r²SCAN predicts that Mg2Pd9Sn (space group I4mm) has a volume of 15 Å³ per atom.

r²SCAN gives Ca2Pd6SiB (space group R-3m) a volume of 17 Å³ per atom.

r2SCAN+rVV10 predicts that RbNpPo2 (space group R-3m) has a volume of 41 Å³ per atom.

r²SCAN predicts that ZrBe2 (space group P6/mmm) has a volume of 14 Å³ per atom.

r²SCAN gives LaPd15Bi4 (space group P4/mmm) a volume of 18 Å³ per atom.

r²SCAN predicts that Sc3Pt2In3 (space group P-62m) has a volume of 20 Å³ per atom.

r2SCAN+rVV10 predicts that Tl2PbSnCl6 (space group P2_1/c) has a volume of 30 Å³ per atom.

r²SCAN predicts that VNiPt (space group Pmmm) has a volume of 13 Å³ per atom.

Experimentally, TlV5Se8 (C2/m) has a volume of 19.62 Å³/atom (diffraction). r²SCAN gives TlV5Se8 (space group Cm) a volume of 21 Å³ per atom.

r²SCAN predicts that PmP3O9 (space group Cc) has a volume of 15 Å³ per atom.

r²SCAN predicts that Ca2Cu3AgAl4 (space group P-4m2) has a volume of 18 Å³ per atom.

r2SCAN+rVV10 predicts that Rb2HfBrCl5 (space group I4mm) has a volume of 29 Å³ per atom.

r²SCAN predicts that Ti3Mo (space group Immm) has a volume of 17 Å³ per atom.

r²SCAN predicts that CrRuPt2 (space group P4/mmm) has a volume of 14 Å³ per atom.

r²SCAN predicts that MgNiRhAl (space group F-43m) has a volume of 13 Å³ per atom.

r2SCAN+U gives NaLi3CrSbO6 (space group C2) a volume of 10 Å³ per atom.